DFT (r2SCAN) gives NaAsTe2 in R-3m a magnetic moment per atom of 0.00 μB per atom. the Wannier-Mott model (on r²SCAN's masses and permittivity) gives LiMgGa3As4 in P63mc an exciton radius in the hydrogenic Wannier-Mott model of 88.9 angstrom and an Eb (Wannier-Mott) of 0.008 eV. DFT (r2SCAN) predicts that TaO(PO4) (tantalum oxide phosphate) in #40 (remark: without LO-TO splitting) has a highest optical phonon frequency at Γ of 1232 cm^-1. DFT (PBE) predicts that FeGe2Tc4V in #123 has a ρ of 9.71 g cm⁻³, an energy above the convex hull of competing phases of 10 meV/atom, an atomization energy per atom of 5.85 eV atom⁻¹ and an electronic density of states at the Fermi level N(EF) of 0.68 per eV per atom. r²SCAN+rVV10 with independent particles and HSE06's gap gives monoclinic Cu2S3Si in #9 a high-frequency dielectric constant ε∞ in the independent-particle approximation of 7.23, a polarization-dependent absorption edge shift of 0.17 eV, a maximum theoretical power conversion efficiency (PCE) of a solar absorber layer 500 nm thick of 10.3 % and an α(589 nm) of 0.00 per μm. DFT (r2SCAN) predicts that CaLiP in #62 has a calculated Eg^dir of 1.66 eV. rev-vdW-DF2 predicts that Bi2ITe in #166 has a ρ of 7.41 g cm⁻³, an energy above the convex hull of competing phases of 7 meV/atom and an electronic density of states at the Fermi level N(EF) of 0.02 per eV per atom. Experimentally, HoBi (Fm-3m) has a volume of 30.20 Å³/atom (diffraction). PBEsol, at 300 K with vibrations gives HoBi (holmium monobismuthide) in #225 a V(300 K) from PBEsol including phonons of 30.10 Å^3/atom. hybrid DFT (HSE06) predicts that CaN2Zr in #166 has a calculated energy band gap of 1.40 eV. DFT (r2SCAN) predicts that Al3C4HfSc in #186 has a magnetic moment per atom of 0.00 μB per atom. PBEsol with the coupling to phonons predicts that N2ScZr in #166 has an electronic specific heat coefficient γ of 3.32 mJ/(mol K²). r²SCAN+rVV10 gives K3BC2N2 in Imm2 a ρ of 2.04 g cm⁻³, an energy above the convex hull of competing phases of 312 meV/atom and an atomization energy per atom of 4.51 eV atom⁻¹. When Mg3As2 (cubic, Ia-3) is measured, the density is 3.148 g/cm³ (298 K). DFT (r2SCAN) gives trigonal trimagnesium diarsenide a ρ of 3.49 g cm⁻³. r²SCAN, static, by perturbation theory predicts that ScOF (scandium oxide fluoride) in #31 has a powder-averaged static SHG coefficient of 5.57 pm/V and a static SHG d_max (parallel polarizations) of 8.81 pm/V. DFT (PBEsol) gives Al2Ge2Y in #164 an electron-phonon resistivity at 300 K along the direction of highest conductivity of 11.58 μΩ·cm, a ρ_max/ρ_min over crystal directions of 8.31, a phonon contribution to the electrical resistivity at 77 K (Ziman formula) of 2.60 μΩ·cm, a temperature coefficient of the phonon-limited resistivity at 300 K of 0.37 % per K, a τ_Drude(300 K) of 13.3 fs and an unscreened plasma energy ħω_p calculated with the PBEsol functional of 4.74 eV. r²SCAN, quasi-harmonic to first order gives Nb3Nd4O16Ta in #3 an average linear CTE at 300 K (r2SCAN) of 13.0 ppm/K, an average linear thermal expansion coefficient from 300 to 1000 K calculated with r2SCAN of 14.1 ppm/K, a thermodynamic Gruneisen parameter γth at T = 300 K from the r2SCAN meta-GGA of 1.93 and an αV BT (300 K, r²SCAN) of 4.57 MPa/K.